With PET-MAD-S 1.6 (machine-learned potential), we obtain for orthorhombic ordered In₀.₅Ga₀.₅As₀.₅Sb₀.₅ in Pmm2 (+2.4% biaxial strain in the (001) plane) an energy relative to the unstrained structure of 7.526 meV atom⁻¹ and an average in-plane stress (tensile positive) of 1.717 GPa.
Calculations on monoclinic Ti₆CN₅ in P2/m (-3% uniaxial strain along [010]) with GFN1-xTB (tight binding) yield a V/N of 9.2 Å³/atom.
With PBE+D3(BJ), we obtain for trigonal ordered HfS₀.₅Se₁.₅ in P3m1 (remark: without LO-TO splitting) a highest phonon wavenumber at q = 0 (without LO–TO splitting) of 303 cm-1.
With r²SCAN, we obtain for t-HfO₂ (remark: doubtful: it includes the strain energy of another functional's geometry) a formation enthalpy of -3.75 eV atom⁻¹. Measurements on HfO2 (monoclinic, P21/c) find a formation enthalpy of -1144.7 kJ/mol (298 K).
With LDA, we obtain for monoclinic In₂Ga₃AlN₆ in Cm (+3% biaxial strain in the (001) plane) a CBM effective mass of 0.11 m_0.
With GGA-PBE, we obtain for Mg2GeSiO6 in R3 a density of 4.266 g/cm³, an average nearest-neighbour interatomic distance of 1.867 angstrom, a unit cell dimension a of 4.901 angstrom, a lattice parameter c of 13.77 angstrom and an avg. NN distance at the Mg site (3 neighbors) of 2.026 angstrom.
Calculations on tetragonal TiTaO₄ in P4̄2₁m (-1.5% biaxial strain in the (001) plane) with AM05 yield an electronic density of states near the Fermi level (within about 0.4 eV) of 0.528 states/eV per atom, a spin polarization near the Fermi level of 46.89 %, a largest on-site spin moment of 0.664 Bohr magnetons, an energy relative to the unstrained structure of 6.104 meV atom⁻¹ and an average in-plane stress (tensile positive) of -5.609 GPa.
Calculations on cubic ordered In₀.₇₅Al₀.₂₅P in P4̄3m with r²SCAN yield a CBM effective mass of 0.14 m_0.
With GGA-PBE, we obtain for Ni3Cu3Sn2 in Pmm2 (-0.5% biaxial strain in the (001) plane) an electronic density of states near the Fermi level (within about 0.2 eV) of 0.546 states/eV per atom and an energy relative to the unstrained structure of 0.413 meV atom⁻¹.
With GGA-PBE, we obtain for a sheet of WSe2 an E_vac − E_CBM of 3.55 eV.
Calculations on HfNiSi4 in Amm2 (at 4 GPa) with GGA-PBE yield a V/N of 14.1 Å³/atom.
Calculations on GeS2 in Ibam (-1.2% biaxial strain in the (001) plane) with r2SCAN+D3(BJ) yield a calculated direct band gap of 2.317 eV.
With GGA-PBE, we obtain for orthorhombic PdGe an electronic density of states near the Fermi level (within about 0.2 eV) of 0.290 states/eV per atom.
With LDA, we obtain for FeCoNi2B4 in Cm an electronic density of states near the Fermi level (within about 0.4 eV) of 0.463 states/eV per atom, a spin polarization near the Fermi level of -7.22 % and a largest on-site spin moment of 1.227 Bohr magnetons.
Calculations on NaLiMn2O4 in P2 with HSEsol yield a total magnetic moment per atom of 0.00 Bohr magnetons per atom.
Calculations on monoclinic PtCoNi₂Si₄ in Pm with revPBE yield an electronic density of states near the Fermi level (within about 0.2 eV) of 0.317 states/eV per atom.
With PET-OMat-S (machine-learned potential), we obtain for Hf3Nb2N5 in R-3m a c44 of 172.4 GPa, a Poisson's ratio νH in the Hill approximation of 0.298, a longitudinal wave speed cL in a polycrystal of 6.077 km/s, a polycrystalline shear wave velocity of 3.258 km/s and a Debye temperature from elastic constants of 481.1 K.
With GGA-PBE, we obtain for beta-GaAlO₃ in C2/m (+2.4% biaxial strain in the (010) plane) an energy relative to the unstrained structure of 12.75 meV atom⁻¹ and an average in-plane stress (tensile positive) of 7.919 GPa.
With GGA-PBEsol, we obtain for antifluorite Be₂C (+2.4% biaxial strain in the (110) plane) a minimum optical phonon frequency ω_min at the Γ point (imaginary modes negative) of 557.4 cm-1, a one-third of the trace of the high-frequency dielectric tensor of 7.135 and an orientationally averaged refractive index in the long-wavelength limit of 2.671. In the lab, unstrained Be2C (Fm-3m) shows a refractive index of 2.635.
With GGA-PBE, we obtain for monoclinic Li₆SiMoO₈ in Pm (-1.5% biaxial strain in the (001) plane) a maximum first-shell bond length around silicon of 1.665 angstrom and an out-of-plane strain normal to (001) of 0.993 %.
Calculations on orthorhombic Nd₃Cr₁₁B₄ in Cmmm with GGA-PBE yield a V/N of 13.6 Å³/atom.
Calculations on CuO in P63mc with GGA-PBE yield a V/N of 11.6 Å³/atom. Experiment gives CuO (C2/c) a volume of 9.85 Å³/atom (diffraction).
With GGA-PBEsol, we obtain for cubic Laves phase ZrZn₂ (at 2.5 GPa) a V/N of 15.8 Å³/atom. As measured, ZrZn2 (Fd-3m) at ambient pressure has a volume of 16.86 Å³/atom (diffraction).
With PBE+U, we obtain for cubic Gd₃Ni₆Si₂ in Im3̄m a formation enthalpy of -0.59 eV atom⁻¹.
Calculations on SrPbHfTiO6 in Pmm2 (-1.2% uniaxial strain along [100]) with GGA-PBE yield a hole effective mass (harmonic mean over directions) of 0.526 m_0.
With GGA-PBEsol, we obtain for spinel Sn₃N₄ (remark: doubtful) a hole effective mass (harmonic mean over directions) of 0.798 m_0.
With rev-vdW-DF2, we obtain for rhombohedral GeGa₂Te₄ in R3̄m (+0.8% biaxial strain in the (0001) plane) a V/N of 27.4 Å³/atom.
Calculations on tetragonal PbTiO3 in P4mm with GW (G0W0 from PBE) yield a calculated band gap of 3.58 eV.
Calculations on a 2D sheet of HfSe₂ with r2SCAN+SOC yield an E_vac − E_VBM of 6.61 eV.
With revTPSS, we obtain for rhombohedral In₃Ga₃WO₁₂ in R3 a CBM effective mass of 0.25 m_0.
With LDA, we obtain for SnSi3C4 in Amm2 (+0.8% uniaxial strain along [100]) a CBM effective mass of 0.29 m_0.
With GGA-PBE, we obtain for orthorhombic Cd₂ZnSeTe₂ in Imm2 (+3% biaxial strain in the (100) plane, other dimensions held) an energy relative to the unstrained structure of 15.70 meV atom⁻¹ and an average in-plane stress (tensile positive) of 2.480 GPa.